Simulation summary

At the HISS level, a neutral W interstitial in W2Ti2N3 (I4/mmm, No. 139) (35-atom host supercell) shows an electronic DOS in a window of about ±0.4 eV centered on the Fermi energy of 0.301 states/eV per atom. At the HSE06 hybrid DFT level, an Al-for-Zn substitution in Zn2CuPd9 (P4/mmm, No. 123) (site fraction 1/8) shows an electronic DOS in a window of about ±0.4 eV centered on the Fermi energy of 0.629 states/eV per atom. At the DFT (PBEsol) level, Nb9Te16Se2 (Cm, No. 8) (distant dopant pair) shows an electronic DOS in a window of about ±0.4 eV centered on the Fermi energy of 0.412 states/eV per atom and a pairwise interaction energy ΔE_int (positive = repulsive) of -0.088 eV. According to HISS, PtCoO4 (I4_1md, No. 109) has an electronic DOS in a window of about ±0.4 eV centered on the Fermi energy of 0.069 states/eV per atom, a spin polarisation in the vicinity of the Fermi level of -97.31 % and a maximum site-projected spin moment of 0.377 Bohr magnetons. At the r2SCAN meta-GGA level, an Ag-for-Ti substitution in Mo4Ti (R-3m, No. 166) (site fraction 1/7) shows an electronic DOS in a window of about ±0.4 eV centered on the Fermi energy of 0.627 states/eV per atom. According to r²SCAN+rVV10, an I-for-Se substitution (next to 1 Ag and 3 Cr) in ZnAgCr4Se8 (I-4m2, No. 119) (site fraction 1/16) has an electronic DOS in a window of about ±0.4 eV centered on the Fermi energy of 0.241 states/eV per atom, a spin polarisation in the vicinity of the Fermi level of 53.73 %, a total spin moment ms of the cell of 23.13 Bohr magnetons and a maximum site-projected spin moment of 3.054 Bohr magnetons. According to r²SCAN-L, a Cd-for-Ta substitution in θ-TaN (site fraction 1/18) has an electronic DOS in a window of about ±0.4 eV centered on the Fermi energy of 0.190 states/eV per atom. At the SOGGA level, Cd substituting for Al (site 5 of 5) in Ag3Al5 (P4mm) (1 in 20) shows an electronic DOS in a window of about ±0.4 eV centered on the Fermi energy of 0.283 states/eV per atom. In experiments on TbMg (Pm-3m), the ordered moment is 7.34 μB (for Tb, 4.2 K, neutron diffraction). According to SCAN+rVV10, B2 TbMg has an electronic DOS in a window of about ±0.4 eV centered on the Fermi energy of 2.489 states/eV per atom, a spin polarisation in the vicinity of the Fermi level of -63.89 % and a maximum site-projected spin moment of 6.055 Bohr magnetons. At the DFT (PBEsol) level, a neutral F interstitial in IrCs2F6 (Fm-3m, No. 225) (36-atom host supercell) shows an electronic DOS in a window of about ±0.4 eV centered on the Fermi energy of 0.544 states/eV per atom, a spin polarisation in the vicinity of the Fermi level of -65.09 %, a total spin moment ms of the cell of 5 Bohr magnetons and a maximum site-projected spin moment of 0.651 Bohr magnetons. At the r²SCAN+SOC level, Ag4Lu (C2/m, No. 12) shows an electronic DOS in a window of about ±0.4 eV centered on the Fermi energy of 0.288 states/eV per atom. According to DFT (PBEsol), a neutral vacant Ta site (site 1 of 3) in Al2Ta3Zr3C4 (P3m1, No. 156) (36-atom host supercell) has an electronic DOS in a window of about ±0.4 eV centered on the Fermi energy of 0.273 states/eV per atom. According to r2SCAN meta-GGA, a Cd-for-Al substitution (next to 1 Al and 4 Au) in Al6Au2Ba2Si3 (I4mm, No. 107) (site fraction 1/12) has an electronic DOS in a window of about ±0.4 eV centered on the Fermi energy of 0.314 states/eV per atom. According to r²SCAN-L, a neutral vanadium antisite on the W site in Cr2WV (P4/mmm, No. 123) (32-atom host supercell) has an electronic DOS in a window of about ±0.4 eV centered on the Fermi energy of 0.683 states/eV per atom. According to DFT-LDA, a neutral Mo vacancy in TiMoNi2Al4 (Pmm2) (32-atom cell) has an electronic DOS in a window of about ±0.4 eV centered on the Fermi energy of 0.698 states/eV per atom, a total spin moment ms of the cell of 0.000 Bohr magnetons and a maximum site-projected spin moment of 0.000 Bohr magnetons. At the DFT-LDA level, a Bi-for-Sb substitution (5-fold site) in Pd4ScBa2Sb3 (P-4m2, No. 115) (16.7% Bi substitution) shows an electronic DOS in a window of about ±0.4 eV centered on the Fermi energy of 0.572 states/eV per atom. At the r2SCAN meta-GGA level, Pd16Te15Cl (P-6m2, No. 187) shows an electronic DOS in a window of about ±0.4 eV centered on the Fermi energy of 0.513 states/eV per atom. At the HSE06 hybrid DFT level, AuMn2N (R-3m, No. 166) shows an electronic DOS in a window of about ±0.4 eV centered on the Fermi energy of 0.297 states/eV per atom, a spin polarisation in the vicinity of the Fermi level of 31.82 % and a maximum site-projected spin moment of 3.872 Bohr magnetons. At the r²SCAN-L level, Si substituting for Al in NbRu2Al (Fm-3m) (1 in 8) shows an electronic DOS in a window of about ±0.4 eV centered on the Fermi energy of 0.315 states/eV per atom. At the vdW-DF-C09 level, Sn2ZrHfSe8 (P-1, No. 2) shows an electronic DOS in a window of about ±0.4 eV centered on the Fermi energy of 0.355 states/eV per atom and an excess enthalpy over a mechanical mixture of P-1 HfSnSe4 and P-1 ZrSnSe4 of 0.024 meV per atom. According to HSE12s, InCa3O (Pm-3m, No. 221) has an electronic DOS in a window of about ±0.4 eV centered on the Fermi energy of 0.397 states/eV per atom. At the HSE06 hybrid DFT level, a neutral vacant vanadium site in VMoCr2O6 (R3, No. 146) (40-atom host supercell) shows an electronic DOS in a window of about ±0.4 eV centered on the Fermi energy of 0.009 states/eV per atom, a total spin moment ms of the cell of 9 Bohr magnetons and a maximum site-projected spin moment of 2.504 Bohr magnetons. According to DFT-LDA, a neutral vacant Zn site in ZnNi2IrSc4 (R-3m, No. 166) (32-atom host supercell) has an electronic DOS in a window of about ±0.4 eV centered on the Fermi energy of 0.688 states/eV per atom. At the DFT (PBEsol) level, NiNbSi2 (P4/nmm, No. 129) shows an electronic DOS in a window of about ±0.4 eV centered on the Fermi energy of 0.584 states/eV per atom, a spin polarisation in the vicinity of the Fermi level of -3.01 % and a maximum site-projected spin moment of 0.139 Bohr magnetons. At the rev-vdW-DF2 level, a Te-for-Nb substitution in 2H-NbSe2 (site fraction 1/8) shows an electronic DOS in a window of about ±0.4 eV centered on the Fermi energy of 0.616 states/eV per atom. At the HSE06 hybrid DFT level, Sn substituting for Sb (site 5 of 5) in Ga8As3Sb5 (P1) (1 in 10) shows an electronic DOS in a window of about ±0.4 eV centered on the Fermi energy of 0.101 states/eV per atom. At the r2SCAN meta-GGA level, La2Co2Si (R-3m) shows an electronic DOS in a window of about ±0.4 eV centered on the Fermi energy of 0.973 states/eV per atom. According to optB88-vdW, Mo2WNbSi8 (I4/mmm, No. 139) has an electronic DOS in a window of about ±0.4 eV centered on the Fermi energy of 0.237 states/eV per atom. At the r2SCAN meta-GGA level, Ba substituting for Sr in Sr2IrPt3Ge4 (C222) (1 in 6) shows an electronic DOS in a window of about ±0.4 eV centered on the Fermi energy of 0.444 states/eV per atom. At the r2SCAN meta-GGA level, neutral interstitial N in Sn8Cu3Au5 (P3m1, No. 156) (48-atom host supercell) shows an electronic DOS in a window of about ±0.4 eV centered on the Fermi energy of 0.340 states/eV per atom. According to BEEF-vdW, an Al-for-As substitution in Ir2SrAs2 (I4/mmm, No. 139) (site fraction 1/10) has an electronic DOS in a window of about ±0.4 eV centered on the Fermi energy of 0.458 states/eV per atom. According to r2SCAN meta-GGA, a neutral vacant Si site (site 1 of 2) in ordered PtGe0.5Si0.5 (Pmc2_1, No. 26) (32-atom host supercell) has an electronic DOS in a window of about ±0.4 eV centered on the Fermi energy of 0.241 states/eV per atom.